[AM05] rhombohedral Mg6Se3Te4Zn (space group R3m): volume = 30.0 Å³ per atom
[r²SCAN] rhombohedral Cu2Pd3 (space group R-3m), at 8 GPa: volume = 13.1 Å³ per atom
[PET-OMAD-S (machine-learned potential)] vacancy-ordered double perovskite cesium tellurium chloride: volume = 31.6 Å³ per atom [experimental value: volume 31.69 Å³/atom (diffraction)]
[MS1] rhombohedral CaHfO6Sc2 (space group R-3): volume = 14.2 Å³ per atom
[r²SCAN] VWP2 (space group Pmc21): volume = 13.9 Å³ per atom
[GFN1-xTB (tight binding)] zinc blende beryllium telluride, +0.5% biaxial strain in the (111) plane: volume = 21.6 Å³ per atom
[MACE-MPA-0 (machine-learned potential)] CuGaCl4 (space group I-4): volume = 29.2 Å³ per atom [experimental value: CuGaCl4 (P-42c): volume 24.90 Å³/atom (288 K, diffraction)]
[GGA-PBEsol] cubic Fe7Mn (space group Fm-3m) (remark: doubtful): volume = 10.3 Å³ per atom
[HSE] monoclinic ordered Sn0.375Si0.125Ge0.5 (space group Cm), at 1 GPa: volume = 26.5 Å³ per atom
[DFT-LDA] Bi2VSbO8 (space group I-4): volume = 12.8 Å³ per atom
[DFT-LDA] tetragonal ordered LiMg0.5Zn0.5As (space group P-4m2): volume = 17.6 Å³ per atom
[HSE] rhombohedral Cu4Ni2Sb3Sn3 (space group R32): volume = 18.3 Å³ per atom
[DFT-LDA] alpha-ThSi2-type lanthanum disilicide (space group I41/amd): volume = 20.8 Å³ per atom
[HSEsol+SOC] Ta3VC2Si2 (space group Pm): volume = 12.9 Å³ per atom
[r²SCAN] Ta2NbSn2 (space group P4/mbm): volume = 19.7 Å³ per atom
[HSE] orthorhombic B2NbW (space group Pmc21): volume = 10.7 Å³ per atom
[SCAN+rVV10] tetragonal La2SnY (space group P4/mmm): volume = 30.0 Å³ per atom
[PET-OMAD-S+D3(BJ) (machine-learned potential)] N (space group C2/c), -2% uniaxial strain along [001] (remark: doubtful: it relaxed to a cell whose proportions differ from the given one's by over 8%): volume = 23.0 Å³ per atom
[vdW-DF-cx] rhombohedral molybdenum disulfide: volume = 17.6 Å³ per atom [experimental value: volume 17.61 Å³/atom (diffraction)]
[PET-MAD-S 1.6 (machine-learned potential)] monoclinic AlN2Y (space group P2/m): volume = 11.6 Å³ per atom
[B3PW91] HgTe (space group F-43m), -0.5% uniaxial strain along [110]: volume = 35.8 Å³ per atom [experimental value: unstrained HgTe (F-43m): volume 33.85 Å³/atom (diffraction)]
[HSE] Sc2GaS (space group C2/m): volume = 19.1 Å³ per atom
[optB88-vdW] tetragonal AgAu3Bi2 (space group I4/mmm): volume = 25.2 Å³ per atom
[HISS] MgGa2SnN4 (space group Pmm2): volume = 12.4 Å³ per atom